GaInO<sub>3</sub> in R3c by DFT (PBE) → lattice constant a 5.318 Å, lattice constant c 14.01 Å, density 6.754 g/cm³, mean distance to the nearest neighbour 1.997 Å
AsFHg<sub>2</sub> in P-6m2, (0001) biaxial strain, ε = +0.75% by DFT (PBE) → lattice constant a 4.625 Å, lattice constant c 5.381 Å, density 8.247 g/cm³, mean distance to the nearest neighbour 2.670 Å, shortest distance from As to its first shell of neighbours 2.670 Å, longest distance from As to its first shell of neighbours 2.691 Å
InN<sub>3</sub>Sc<sub>2</sub> in I4/mmm by DFT-LDA → lattice constant a 3.175 Å, lattice constant c 13.57 Å, density 5.988 g/cm³, mean distance to the nearest neighbour 2.199 Å
NaYF<sub>4</sub> (sodium yttrium tetrafluoride) in R-3m, +0.5% uniaxial deformation along [0001] by DFT (PBE) → lattice constant a 3.939 Å, lattice constant c 19.24 Å, density 3.620 g/cm³, mean distance to the nearest neighbour 2.272 Å, shortest distance from Y to its first shell of neighbours 2.154 Å, longest distance from Y to its first shell of neighbours 2.333 Å; vs lab value: unstrained NaYF4 (β, fluorite structure, Fm-3m): density = 3.87 g/cm³ (298 K)
La<sub>4</sub>O<sub>12</sub>Zr<sub>3</sub> in R-3 by DFT (PBE) → lattice constant a 5.858 Å, lattice constant c 26.95 Å, density 6.353 g/cm³, mean distance to the nearest neighbour 2.158 Å, shortest distance from O to its first shell of neighbours 2.066 Å, longest distance from O to its first shell of neighbours 2.432 Å
AlLuO<sub>6</sub>Sc<sub>2</sub> in P-6m2, at 1.5 GPa by r2SCAN meta-GGA → lattice constant a 3.414 Å, lattice constant c 11.74 Å, density 5.437 g/cm³, mean distance to the nearest neighbour 2.002 Å, shortest distance from Al to its first shell of neighbours 1.794 Å, longest distance from Al to its first shell of neighbours 1.971 Å
Al<sub>5</sub>GaN<sub>6</sub> in P31m, (11-20) biaxial strain, ε = +1% by DFT (PBE) → lattice constant a 5.475 Å, lattice constant c 5.112 Å, density 3.641 g/cm³, mean distance to the nearest neighbour 1.911 Å, shortest distance from N to its first shell of neighbours 1.898 Å, longest distance from N to its first shell of neighbours 1.996 Å
As<sub>2</sub>FeMnO<sub>6</sub> in Cm, (001) biaxial strain, ε = -0.5% by DFT (PBE) → lattice constant a 5.824 Å, lattice constant b 5.532 Å, lattice constant c 8.323 Å, density 4.438 g/cm³, mean distance to the nearest neighbour 1.860 Å, shortest distance from As to its first shell of neighbours 1.843 Å
BaO<sub>4</sub>ScV in Cmcm by PBE+U → lattice constant a 5.453 Å, lattice constant b 12.54 Å, lattice constant c 5.679 Å
Al<sub>2</sub>AsInP<sub>2</sub> in Imm2 by DFT (PBEsol) → lattice constant a 3.997 Å, lattice constant b 12.04 Å, lattice constant c 5.667 Å, density 3.722 g/cm³, mean distance to the nearest neighbour 2.412 Å
Hf<sub>2</sub>S<sub>2</sub>SeTe in P3m1 by PBE+D3(BJ) → lattice constant a 3.603 Å, lattice constant c 12.72 Å, density 7.286 g/cm³, mean distance to the nearest neighbour 2.631 Å, shortest distance from S to its first shell of neighbours 2.519 Å, longest distance from S to its first shell of neighbours 2.566 Å
HfZr2TiO8 in C2/m by DFT (PBEsol) → lattice constant a 9.534 Å, lattice constant b 6.324 Å, lattice constant c 4.787 Å, density 6.176 g/cm³, mean distance to the nearest neighbour 2.013 Å, β of the conventional cell 90.19 °
O3-NaCoO2 in R-3m by DFT (PBEsol) → lattice constant a 2.890 Å, lattice constant c 15.38 Å, density 5.100 g/cm³, mean distance to the nearest neighbour 2.023 Å; vs lab value: a = 2.886, c = 15.587 Å (O3-type layered, 300 K, hexagonal setting, synchrotron powder XRD)
Al<sub>2</sub>SSe in P-6m2 by PBE+D3(BJ) → lattice constant a 3.636 Å, lattice constant c 16.03 Å, density 2.986 g/cm³, mean distance to the nearest neighbour 2.382 Å, shortest distance from Al to its first shell of neighbours 2.337 Å, longest distance from Al to its first shell of neighbours 2.570 Å
stumpflite (PtSb), starting from the P63/mmc structure by r2SCAN meta-GGA → lattice constant a 4.182 Å, lattice constant c 5.518 Å, density 12.59 g/cm³, mean distance to the nearest neighbour 2.770 Å, shortest distance from Pt to another atom 2.759 Å; vs lab value: a = 4.13, c = 5.483 Å (NiAs type)
BaPbO2S in P4/mmm by DFT (PBE) → lattice constant a 4.428 Å, lattice constant c 5.233 Å, density 6.612 g/cm³, mean distance to the nearest neighbour 2.478 Å, shortest distance from Pb to its first shell of neighbours 2.214 Å, longest distance from Pb to its first shell of neighbours 2.214 Å
Al<sub>3</sub>B<sub>2</sub>GaN<sub>6</sub> in P3m1, at 8 GPa by DFT (PBEsol) → lattice constant a 2.922 Å, lattice constant c 14.34 Å, density 4.013 g/cm³, mean distance to the nearest neighbour 1.711 Å, shortest distance from Al to its first shell of neighbours 1.817 Å, longest distance from Al to its first shell of neighbours 1.873 Å
Au<sub>8</sub>Mn<sub>6</sub>Ni<sub>8</sub>Si<sub>7</sub> in Fm-3m by DFT (PBE) → lattice constant a 11.82 Å
Nb<sub>2</sub>O<sub>5</sub> (niobia) in C2/m by DFT (PBE) → lattice constant a 8.541 Å, lattice constant b 6.729 Å, density 3.448 g/cm³, mean distance to the nearest neighbour 1.864 Å, β of the conventional cell 130.0 °; vs lab value: Nb2O5 (phase not stated): density = 4.47 g/cm³ (given as specific gravity)
GeSn in R-3m, (0001) biaxial strain, ε = +2% by r2SCAN meta-GGA → lattice constant a 4.420 Å, lattice constant c 21.29 Å, density 5.294 g/cm³, mean distance to the nearest neighbour 2.650 Å, shortest distance from Sn to its first shell of neighbours 2.654 Å, longest distance from Sn to its first shell of neighbours 2.775 Å
SmMn12C6 in R-3m by DFT (PBE) → lattice constant a 9.286 Å, lattice constant c 7.561 Å
As<sub>5</sub>In<sub>6</sub>N in P31m by r2SCAN meta-GGA → lattice constant a 7.230 Å, lattice constant c 6.846 Å, density 5.773 g/cm³, mean distance to the nearest neighbour 2.443 Å
Ba<sub>2</sub>FeHgS<sub>4</sub> in P4/mmm, (110) biaxial strain, ε = -1% by DFT (PBEsol) → lattice constant a 4.529 Å, lattice constant c 10.48 Å, density 5.092 g/cm³, mean distance to the nearest neighbour 2.510 Å, shortest distance from S to its first shell of neighbours 2.265 Å, longest distance from S to its first shell of neighbours 2.363 Å
FeMnNi<sub>2</sub> in Pmmm, (001) biaxial strain, ε = -2.4% by DFT (PBEsol) → lattice constant a 2.417 Å, lattice constant b 3.450 Å, lattice constant c 5.030 Å, density 9.035 g/cm³, mean distance to the nearest neighbour 2.417 Å, shortest distance from Mn to its first shell of neighbours 2.417 Å
O<sub>5</sub>TaV in Cmcm, at 6 GPa by r2SCAN meta-GGA → lattice constant a 6.851 Å, lattice constant b 8.628 Å, lattice constant c 6.947 Å, density 5.045 g/cm³, mean distance to the nearest neighbour 1.787 Å
Al<sub>4</sub>As<sub>3</sub>P in R3m by DFT (PBEsol) → lattice constant a 3.980 Å, lattice constant c 38.99 Å, density 3.388 g/cm³, mean distance to the nearest neighbour 2.423 Å, shortest distance from Al to its first shell of neighbours 2.372 Å, longest distance from Al to its first shell of neighbours 2.459 Å
Al<sub>4</sub>GaN<sub>6</sub>Y in Cm, (001) biaxial strain, ε = +0.5% by DFT (PBE) → lattice constant a 17.15 Å, lattice constant b 3.262 Å, lattice constant c 5.158 Å, density 4.035 g/cm³, mean distance to the nearest neighbour 1.930 Å, shortest distance from Y to its first shell of neighbours 2.145 Å
MoO<sub>9</sub>W<sub>2</sub> in Cmmm, (100) biaxial strain, ε = -3% by DFT (PBEsol) → lattice constant a 7.455 Å, lattice constant b 12.38 Å, lattice constant c 3.678 Å, density 5.943 g/cm³, mean distance to the nearest neighbour 1.862 Å, shortest distance from O to its first shell of neighbours 1.839 Å
KMnSb in P4/nmm by DFT (PBEsol) → lattice constant a 4.495 Å, lattice constant c 8.194 Å, density 4.329 g/cm³, mean distance to the nearest neighbour 2.956 Å; vs lab value: a = 4.629 Å (powder, 11 K, neutron diffraction)
ZnSiN<sub>2</sub> (zinc silicon nitride) in P-6m2 by PBE+D3(BJ) → lattice constant a 3.170 Å, lattice constant c 5.417 Å, density 4.279 g/cm³, mean distance to the nearest neighbour 1.830 Å
Nb<sub>2</sub>O<sub>10</sub>TaV in Cm, at 2.5 GPa by r2SCAN meta-GGA (remark: doubtful: the cell's symmetry or starting geometry may have kept it from a lower structure) → lattice constant a 7.570 Å, lattice constant b 7.470 Å, lattice constant c 6.811 Å
CrGeTe<sub>3</sub> (CGT), ultrathin sheet by DFT (PBEsol) → lattice constant a 6.788 Å, mean distance to the nearest neighbour 2.584 Å, height between the outermost atoms 3.401 Å, shortest distance from Te to its first shell of neighbours 2.600 Å, longest distance from Te to its first shell of neighbours 2.728 Å